LiOsF6 (R-3): calculated and measured properties

Lattice constant a. Calculations give 5.352 Å with DFT-HSE06 and 5.053 Å with DFT-r2SCAN. Experiment gives 5.106 Å (299 K, synchrotron powder XRD).

Lattice constant c. Calculations give 13.58 Å with DFT-HSE06 and 13.58 Å with DFT-r2SCAN. In the lab it is 13.611 Å (299 K, synchrotron powder XRD).